Computed values

Calculations on ordered In0.25Ga0.75S [P3m1] with r2SCAN+D3(BJ) yield a calculated band gap of 1.76 eV. Calculations on BiCoO2S [P4mm] with PBE (remark: doubtful) yield a lattice parameter a of 3.788 Å, a c of 5.264 Å, a calculated density of 7.297 g/cm3 and a mean nearest-neighbour (NN) spacing of 2.073 Å. With PBEsol, we obtain for 4H-SiC (+1.6% axial strain in the [1-100] direction) (remark: without LO-TO splitting) a maximum zone-center phonon frequency (no LO-TO splitting) of 902 cm^-1. Experimentally, unstrained SiC (3-layer polytype, F-43m) has a highest zone-centre phonon of 795 cm⁻¹ (Raman). With MACE-MPA-0 (machine-learned potential), we obtain for AgLi3Ce2 [R-3m] a lowest optical-branch frequency at the BZ center (negative for an imaginary mode) of -35.75 cm^-1. Calculations on PtSnVSe6 [P3m1] (biaxial ε∥ = +1%, (0001) plane) with rev-vdW-DF2 yield an electronic density of states near the Fermi level (within about 0.2 eV) of 0.396 states/eV per atom, a spin polarisation near the Fermi level of 72.33 %, a highest spin magnetic moment among all atomic sites of 1.477 Bohr magnetons, a strain energy Es of 1.726 meV atom⁻¹ and a mean in-plane normal stress in the tension-positive convention of 1.181 GPa. With PBE, we obtain for Co2Ru [P-3m1] (remark: not the ground state) an electronic density of states near the Fermi level (within about 0.2 eV) of 1.405 states/eV per atom, an average vF of 3.328 10⁵ m/s, a spin polarisation near the Fermi level of -23.39 % and a highest spin magnetic moment among all atomic sites of 1.429 Bohr magnetons. Calculations on SnBaS2 [R-3m] (using the PbSnS2 cell parameters) with PET-OMat-S (machine-learned potential) yield a polycrystalline shear modulus in the Voigt-Reuss-Hill approximation of 23.84 GPa, a Hill Young's modulus EH of 65.12 GPa, a single-crystal elastic constant C11 of 110.3 GPa, a single-crystal elastic constant C12 of 50.89 GPa, a single-crystal elastic constant C13 of 78.13 GPa and a single-crystal elastic constant C33 of 96.70 GPa. Calculations on Na2Si2O5 [P4/mmm] (biaxial ε∥ = -0.5%, (100) plane) with PBEsol yield a strain energy Es of -0.075 meV atom⁻¹ and a mean in-plane normal stress in the tension-positive convention of 0.117 GPa. Calculations on a nanosheet of ordered Sn0.5Ge0.5Se0.5Te0.5 with LDA (remark: doubtful) yield a valence band maximum below the vacuum level of 4.18 eV. Calculations on NbTiO4 [Pmma] (-0.75% axial strain in the [010] direction) with r²SCAN yield a strain energy Es of 0.129 meV atom⁻¹ and an axial stress under uniaxial loading (tensile positive) of -0.408 GPa. With PBEsol, we obtain for ThCr2Si2-type Co2LaP2 (non-spin-polarized) a calculated density of 6.846 g/cm3 and a mean nearest-neighbour (NN) spacing of 2.373 Å. Calculations on CdZnO2 [R3m] (+3% biaxial strain in the (10-10) plane) with r²SCAN yield a volume of 14.1 A^3/atom. With PBEsol, we obtain for ordered Ge0.5Si2.5N4 [I-4] (remark: without LO-TO splitting) a maximum zone-center phonon frequency (no LO-TO splitting) of 936 cm^-1. With PBE0@PBE, we obtain for ordered In0.5Ga0.5Se [P63mc] a calculated band gap of 1.77 eV. With PBE, we obtain for ordered Sn0.5Si0.5O2 [I-4] a calculated minimum direct energy gap of 3.407 eV. Calculations on TiTaC2 [R3m] with rev-vdW-DF2 yield an electronic density of states near the Fermi level (within about 0.2 eV) of 0.352 states/eV per atom and an average vF of 4.959 10⁵ m/s. With PBE, we obtain for alpha-TeO2 [P41212] (-3.6% uniaxial strain along [110], other dimensions held) a harmonic mean of the directional hole effective masses of 1.781 mₑ. With r²SCAN, we obtain for ordered GeS0.2Te0.8 [Cm] (biaxial ε∥ = +2.4%, (001) plane) a conduction-band effective mass of 0.25 mₑ. With EAM (force field), we obtain for Ag2AuPd [Pmm2] (biaxial ε∥ = -1%, (001) plane) a strain energy Es of 1.881 meV atom⁻¹ and a mean in-plane normal stress in the tension-positive convention of -1.890 GPa. With PBE, we obtain for CsCl-type RbBr [Pm-3m] a volume of 37.0 A^3/atom. In experiments on RbBr (Fm-3m), the volume is 40.65 Å³/atom (diffraction). Calculations on Al3Co3Ti2 [P-4m2] (biaxial ε∥ = +1.5%, (001) plane) with PBE yield a volume of 13.5 A^3/atom. With PET-OMat-S (machine-learned potential), we obtain for CuLiAgS2 [I-4m2] a formation energy of -0.28 eV atom⁻¹. With EAM (force field), we obtain for AuPtFe6 [P4/mmm] a polycrystalline shear modulus in the Voigt-Reuss-Hill approximation of 40.86 GPa, a Hill Young's modulus EH of 112.1 GPa, a single-crystal elastic constant C11 of 165.7 GPa, a single-crystal elastic constant C12 of 133.6 GPa, a single-crystal elastic constant C13 of 135.6 GPa and a single-crystal elastic constant C33 of 164.9 GPa. With PET-OMAD-S (machine-learned potential), we obtain for ScGaO3 [Cm] (+5.4% [001]/[010] shear strain) a strain energy Es of 6.166 meV atom⁻¹ and a shear stress of 3.200 GPa. With LDA, we obtain for ordered Sc2Se0.5Te2.5 [Cm] (remark: doubtful: it includes the strain energy of another functional's geometry) a formation energy of -1.17 eV atom⁻¹. With GW (G0W0@PBE), we obtain for cubic TiSrO3 [Pm-3m] (biaxial ε∥ = +1.5%, (001) plane) a calculated minimum direct energy gap of 3.457 eV. When unstrained TiSrO3 (cubic perovskite, Pm-3m) is measured, the smallest direct gap is 3.77 eV (single crystal, 300 K, spectroscopic ellipsometry). With WC, we obtain for Nb2Ti2ZrN5 [R3m] (remark: doubtful: it includes the strain energy of another functional's geometry) a formation energy of -1.62 eV atom⁻¹. With r²SCAN, we obtain for rock-salt ZnTe [Fm-3m] a volume of 23.4 A^3/atom. Experiment gives ZnTe (F-43m) a volume of 28.08 Å³/atom (diffraction). With PBE, we obtain for HfBa2S4 [I4/mmm] a calculated minimum direct energy gap of 1.027 eV. With r²SCAN, we obtain for zinc-blende Si0.5Ge0.5 (+2.25% [110]/[001] shear strain) a calculated minimum direct energy gap of 1.902 eV. Calculations on defect chalcopyrite Ga2CdSe4 with GLLB-SC yield a conduction-band effective mass of 0.16 mₑ. Experimentally, it has an electron mass of 0.14 m_e (single crystal, 13 K, analysis of measured exciton spectra). With PET-OMAD-S (machine-learned potential), we obtain for ordered Sn0.5Si1.5GeC [Pm] a polycrystalline shear modulus in the Voigt-Reuss-Hill approximation of 54.51 GPa and a Hill Young's modulus EH of 137.3 GPa.